Simulation summary

monoclinic NaMgBO3 in #15 by the study of doping limits (r2SCAN, against HSE06's band edges) → n-type pinning energy below the CBM 1.80 eV, p-type Fermi-level pinning energy above the valence-band maximum 0.19 eV
orthorhombic Cu3AuIn in #62 by r2SCAN → volume per atom 14.8 Å³/atom
orthorhombic Sr2PbO4 in #55 by r2SCAN+rVV10 → formation energy from the elements -2.34 eV per atom; vs measured: formation enthalpy -1565 kJ/mol (powder, 298.15 K, isoperibol solution calorimetry in 6M HCl)
monoclinic Ga15RuSi16O48 in #8 by r2SCAN (remark: the magnetic order is undecided) → magnetic moment per atom 0.01 μB per atom
CuGaTeS in Cc by HSE06 → calculated E_gap 1.68 eV
Ruddlesden-Popper Sr3Fe2O6 in I4/mmm by r2SCAN+U → density ρ 5.14 g cm⁻³, E_compound − E_competing phases -19 meV/atom
monoclinic YZr4N4(201) slab in #12 by r2SCAN+rVV10 → γ_surf 1.82 J/m^2
monoclinic La3RhIr(101) slab in #12 by r2SCAN (remark: perhaps lowered by a distortion) → γ_surf 0.79 J/m^2